Simulation summary

CoUPbBaO6 (space group P4/nmm, no. 129) by HSE06 (remark: doubtful) -> net spin moment 0.3 μB per atom
FeBi2ScO6 (space group R-3, no. 148) by r²SCAN -> net spin moment 0.5 μB per atom
InNi2U2 (space group P4/mbm, no. 127), +0.8% biaxial strain in the (001) plane by r²SCAN -> net spin moment 0.7 μB per atom
Mn2UGe2 (space group I4/mmm, no. 139), +1.2% biaxial strain in the (001) plane by HSE06 -> net spin moment 2.2 μB per atom; vs observed: Mn2UGe2 (I4/mmm): net moment = 1.2 μB/atom (roughly, at a low temperature, by pulsed-field magnetisation, on a single crystal)
MnNaAgTe2 (space group F222, no. 22) by r²SCAN -> net spin moment 0.0 μB per atom
MnNaKCl6 (space group C2, no. 5), spins parallel by PBE0 -> net spin moment 0.3 μB per atom
NiPt2Fe (space group P2/m, no. 10) by PBEsol -> net spin moment 1.1 μB per atom
Co3ZrSc2 (space group P4/mmm, no. 123) by vdW-DF-cx (remark: doubtful) -> net spin moment 0.1 μB per atom
ErRbS2 (space group P63/mmc, no. 194), on the lattice of CsErS2 by HISS -> net spin moment 0.8 μB per atom
Fe4Mn2SiGe (space group P4/mmm, no. 123) by MS0 -> net spin moment 0.8 μB per atom
FeO (space group P63/mmc, no. 194), spins 120° spiral by LDA -> net spin moment 0.0 μB per atom
MnCo2Ge (space group Fm-3m) by r²SCAN -> net spin moment 1.3 μB per atom; vs observed: saturation moment per atom = 1.278 μB (saturation magnetisation)